Calculated properties

According to PET-OMAD-S (machine-learned potential), trigonal AuCu2 [P-3m1, trigonal] (uniaxially strained by -3% along [0001]) has an energy relative to the unstrained cell of 6.397 meV/atom and a uniaxial stress, positive in tension of -5.010 GPa. According to DFT (PBE), monoclinic ordered NbAs0.5P0.5 [Pc, monoclinic] (uniaxially strained by +0.5% along [010]) has a volume of 16.9 Å³/atom. At the PBE+U level, Gd12Ni6In [Im-3] shows a volume of 25.2 Å³/atom. According to MACE-MPA-0 (machine-learned potential), Na2HCl [R-3m] (-2.4% biaxial strain in the (0001) plane) has a volume of 17.9 Å³/atom. Experimentally, unstrained Zr2AlC (P63/mmc) has a = 3.32, c = 14.56 Å and a density of 5.3 g/cm³ (theoretical density from lattice parameters). According to r2SCAN meta-GGA, Zr2AlC MAX phase (uniaxially strained by +1% along [0001]) has a lattice constant a of 3.313 Å, a lattice constant c of 14.72 Å, a density of 5.254 g/cm³, a mean distance to the nearest neighbour of 2.492 Å, a shortest distance from Zr to its first shell of neighbours of 2.297 Å and a longest distance from Zr to its first shell of neighbours of 2.297 Å. As measured, unstrained NaTaO3 (orthorhombic, Pnma) has a band gap of 4.1 eV (direct). At the PBE+SOC level, cubic NaTaO3 [Pm-3m] (+1.5% uniaxial strain along [001]) shows a theoretical smallest direct gap of 2.719 eV. At the SevenNet-0 (machine-learned potential) level, rhombohedral GaCdInO4 [R3m, rhombohedral] shows a lowest optical phonon at the zone centre (negative if imaginary) of 62.15 cm⁻¹. Experimentally, Ag (Fm-3m) has a volume of 17.05 Å³/atom (293 K, diffraction). At the MS2 level, body-centered cubic silver shows a volume of 16.9 Å³/atom. At the CHGNet 0.3.0 (machine-learned potential) level, orthorhombic ordered Sn0.5Ge0.5O2 [Cmmm, orthorhombic] shows a bulk modulus of 180 GPa. According to DFT (PBEsol), CsBiO3 [Pm-3m] (on the lattice of RbBiO3) (remark: doubtful) has a density of states within about 0.2 eV of the Fermi level of 0.505 states/eV per atom. According to PBE+D3(BJ), hexagonal SnVS2Se2 [P-6m2, hexagonal] has a density of states within about 0.2 eV of the Fermi level of 0.273 states/eV per atom, a spin polarisation near the Fermi level of -46.00 % and a largest spin moment on one atom of 0.909 μB. At the DFT (PBEsol) level, ZnHgSSe [R3m] shows a lowest optical phonon at the zone centre (negative if imaginary) of 36.03 cm⁻¹. According to HSE06 hybrid DFT, an atomically thin sheet of VPO3 (remark: doubtful) has a theoretical smallest direct gap of 0.642 eV. As measured, unstrained InS (Pnnm) has a highest zone-centre phonon of 317.6 cm⁻¹ (single crystal, 300 K, Raman scattering). At the MACE-MPA-0 (machine-learned potential) level, orthorhombic InS (indium monosulfide) [Pnnm, orthorhombic] (+3.6% biaxial strain parallel to (100)) (remark: doubtful: it relaxed to a cell whose proportions differ from the given one's by over 8%; without LO-TO splitting) shows a highest zone-center phonon frequency of 288 cm-1. At the DFT (PBE) level, monoclinic Ti3N2O3 [Cm, monoclinic] (+0.5% biaxial strain parallel to (010)) shows a theoretical smallest direct gap of 1.706 eV. At the HSE06@PBE level, rhombohedral Na2Li2OSe [R3m, rhombohedral] (under 3 GPa pressure) shows a theoretical smallest direct gap of 2.763 eV. According to optB88-vdW, monoclinic Pb4SSeTe2 [P2/m, monoclinic] (remark: doubtful) has a hole mass (harmonic mean over directions) of 0.137 m_e. According to DFT-LDA, trigonal Cu4ScGa3O8 [P-3m1, trigonal] has a volume of 11.1 Å³/atom. At the DFT-LDA level, orthorhombic SiS2 [Ibam] shows a theoretical band gap of 2.42 eV. At the DFT (PBEsol) level, Au5Sn [R32] (-1.5% biaxial strain in the (0001) plane) shows a density of states within about 0.2 eV of the Fermi level of 0.234 states/eV per atom. At the DFT (PBEsol) level, hexagonal Ti2P4Te [P-6m2, hexagonal] (cell parameters taken from Ti2P4Se) shows a density of states within about 0.2 eV of the Fermi level of 0.521 states/eV per atom. At the r2SCAN meta-GGA level, monoclinic Na2HPO4 (disodium hydrogen phosphate) [P21, monoclinic] shows a shortest distance from Na to its first shell of neighbours of 2.272 Å and a longest distance from Na to its first shell of neighbours of 2.775 Å. According to vdW-DF-C09, K2WAgBr6 [Fm-3m] has a theoretical band gap of 0.00 eV. In experiments on AlN (P63mc), the volume is 10.43 Å³/atom (diffraction). According to PET-OMat-S+D3(BJ) (machine-learned potential), hexagonal AlN (aluminum nitride) [P-6m2, hexagonal] has a volume of 8.7 Å³/atom.